Computed values

Task: estimate the r²SCAN+rVV10 result for IrBrCl2 (C2/m).
Answer: total magnetic moment per atom 0.00 μ_B/atom

Task: estimate the DFT (r2SCAN) result for RbRhIrF6 (Pmmm).
Answer: total magnetic moment per atom 0.00 μ_B/atom

Task: estimate the DFT (r2SCAN) result for NiMnS2 (Pmc21).
Answer: ΔH_f -0.73 eV/atom

Task: estimate the DFT (r2SCAN) result for V2O5 (Cc).
Answer: volume per atom 19.0 Å3/atom
In the lab, V2O5 (Pmmn) shows a volume of 12.65 Å³/atom (diffraction).

Q: What does r²SCAN+rVV10 give for CsCdBr3 (Imma) (remark: the crystal is unstable)?
A: The reaction energy for loss of bromine as a solid is 1.64 eV per Br atom.

Task: estimate the DFT (r2SCAN) result for LaYCl6 (P-1).
Answer: ΔH_f -2.69 eV/atom

Q: What does r²SCAN+U give for CsFeGeO4 (P321)?
A: The volume per atom is 18.1 Å3/atom.

Q: What does DD-r²SCANH give for Na2MgC4 (I-42d)?
A: The calculated bandgap energy is 7.43 eV.

Q: What does DFT (r2SCAN) give for orthorhombic Cr3C2?
A: The maximum local magnetic moment is 1.64 μB, the saturation magnetic polarisation J_s is 0.00 T, the absolute spin polarisation at the Fermi level is 0.0 % and the energy advantage of parallel spin alignment over the best alternative arrangement is -50 meV per magnetic atom.

Q: What does r²SCAN+D4 give for Y2ScO3Cl3 (Cmme)?
A: The total magnetic moment per atom is 0.00 μ_B/atom.

Task: estimate the r²SCANh result for ordered CsTe0.5S1.5 (Pnma).
Answer: calculated direct gap E_g^dir 3.34 eV, calculated energy gap including spin-orbit interaction 3.33 eV, density 3.13 g/cc and formation energy with respect to competing phases 26 meV/atom

Q: What does DFT (r2SCAN) give for CsRb3S2 (P-4m2)?
A: The volume per atom is 40.7 Å3/atom.